| crystal | space group | system | functional | remark | result | measured |
|---|---|---|---|---|---|---|
| alpha-NaMnO2 | C2/m | - | PBE | not the ground state | density 4.016 g/cm³; mean distance to the nearest neighbour 2.041 Å; lattice constant a 5.890 Å; lattice constant b 2.869 Å; lattice constant c 5.928 Å; β of the conventional cell 114.8 ° | a = 5.672, b = 2.856, c = 5.807 Å (powder X-ray diffraction, on the paper's own axes); NaMnO2 (β, Pmmn): density = 4.2 g/cm³ |
| RhAl3N | Pm-3m | - | PBE | without LO-TO splitting | top optical phonon 573 cm⁻¹ | - |
| Li4SrSe2Cl2 | P4/mmm | - | PET-MAD-S 1.6 (machine-learned potential) | - | shear modulus (Hill average) 10.35 GPa; Young's modulus (Hill average) 27.47 GPa; elastic constant C11 48.24 GPa; elastic constant C12 14.24 GPa; elastic constant C13 16.62 GPa; elastic constant C33 46.38 GPa | - |
| ordered Sc0.8In0.2N | Immm | (001) in-plane biaxial strain of +3% | r2SCAN | - | lattice constant a 3.315 Å; lattice constant b 4.680 Å; lattice constant c 15.81 Å; density 4.937 g/cm³; mean distance to the nearest neighbour 2.269 Å; shortest distance from N to its first shell of neighbours 2.240 Å | - |
| ordered Si0.5Ge0.5 | R-3m | [11-20] axis strained uniaxially by -2% | PBE | - | lowest optical phonon at the zone centre (negative if imaginary) 75.44 cm⁻¹ | - |
| In6P5As | Pm | (001) in-plane biaxial strain of +1% | PBEsol | - | longest distance from In to its first shell of neighbours 2.624 Å; strain normal to the (001) plane -0.596 % | - |
| ordered Sc0.25Al0.75N | Pm | - | LDA | - | calculated band gap 3.5 eV | - |
| Zn2GeSiN4 | P21 | +1% biaxial strain in the (001) plane, other dimensions held | LDA | - | mean distance to the nearest neighbour 1.839 Å; shortest distance from N to its first shell of neighbours 1.752 Å; longest distance from N to its first shell of neighbours 2.041 Å | - |
| Ru5Pt | P-6m2 | - | PET-OMat-S (machine-learned potential) | - | volume 14 Å³ per atom | - |
| ordered Zn0.25Cd0.75Te | P-43m | - | WC | - | calculated band gap 0.8 eV | - |
| GaSb | P4/nmm | - | rev-vdW-DF2 | - | energy of formation 0.1 eV per atom | GaSb (F-43m): formation enthalpy = -43.9 kJ/mol, or -0.227 eV/atom (298 K) |
| GeSiN2O | P21 | (100) in-plane biaxial strain of +0.75% | PBEsol | doubtful | hole mass (harmonic mean over directions) 7.090 m_e | - |